We ran r2SCAN+rVV10 on Li3W2N5 [Cmc2_1] and found that its compression modulus is 71 GPa.
We ran r²SCAN on Ra3MgAu5 [Pmmn] and found that its compression modulus is 42 GPa.
We ran r2SCAN+U on NaLi2Ni2O4 [C2/m] and found that its compression modulus is 72 GPa.
When LiSrYMg3N4 [P2_1/m] is calculated with r²SCAN, the compression modulus is 114 GPa.
We ran r²SCAN on Li17Zn15N16 [Cmm2] and found that its compression modulus is 125 GPa.
When Li2BeSiC2 [I-42d] is calculated with r²SCAN, the compression modulus is 153 GPa.
When BaSc2TiRu2Ge [P4/nmm] is calculated with r²SCAN, the compression modulus is 66 GPa.
When Al3BC [R3m] is calculated with r²SCAN, the compression modulus is 150 GPa.
We ran r²SCAN on Sm18Si4As17 [R-3m] and found that its compression modulus is 79 GPa.
When uranium oxytelluride [P4/nmm] is calculated with r2SCAN+rVV10, the compression modulus is 87 GPa.
We ran r²SCAN on Ti3W4C7 [P6_3/mmc] and found that its compression modulus is 343 GPa.
When SnGe2As4 [I-4] is calculated with r2SCAN+rVV10, the compression modulus is 49 GPa.
When Lu9V6C14 [C2/m] is calculated with r²SCAN, the compression modulus is 176 GPa.
We ran r²SCAN on Lu7Pt16Cu7BeZn [Imm2] and found that its compression modulus is 173 GPa.
When Ta6MoN7 [P-6] is calculated with r²SCAN, the compression modulus is 360 GPa.
When RbYTeSe [R3m] is calculated with r²SCAN, the compression modulus is 34 GPa.
When Zr2NiRuSi2 [Pmc21] is calculated with r²SCAN, the compression modulus is 182 GPa.
When ThMn6Pt21 [R-3] is calculated with r²SCAN, the compression modulus is 216 GPa.
We ran r²SCAN on W8Al [I4/mmm] and found that its compression modulus is 284 GPa.
When AgAlI4 [Pnma] is calculated with r2SCAN+rVV10, the compression modulus is 12 GPa.
When RbIrO3 [P6_3/mmc] is calculated with r²SCAN, the compression modulus is 65 GPa.
We ran r²SCAN on Er8Os5Cu3 [Pmm2] and found that its compression modulus is 86 GPa.
We ran r²SCAN on Cu3O4 [P-1] and found that its compression modulus is 77 GPa.
We ran r2SCAN+rVV10 on Sr2PtGe [Amm2] and found that its compression modulus is 48 GPa.
When Sr2Ru3O8 [C2/m] is calculated with r²SCAN, the compression modulus is 127 GPa.
We ran r²SCAN on cubic Laves phase LaAl2 [Fd-3m] and found that its compression modulus is 70 GPa. Experimentally, LaAl2 (Fd-3m) has a bulk modulus of 69 GPa.
When lanthanum vanadate [I4_1/a] is calculated with r2SCAN+rVV10, the compression modulus is 140 GPa. As measured, LaVO4 (P21/c) has a bulk modulus of 106 GPa (equation of state).
When Sc6Ti6Ta4C15 [Im-3m] is calculated with r²SCAN, the compression modulus is 232 GPa.
We ran r²SCAN on Y3ScO6 [R3] and found that its compression modulus is 155 GPa.
We ran r2SCAN+rVV10 on La2BiO2 [Cmcm] and found that its compression modulus is 64 GPa.
We ran r²SCAN on CsCl-type ScCu and found that its compression modulus is 96 GPa.
When Fe4Ni5Al10 [I4/m] is calculated with GGA-PBEsol, the compression modulus is 171 GPa.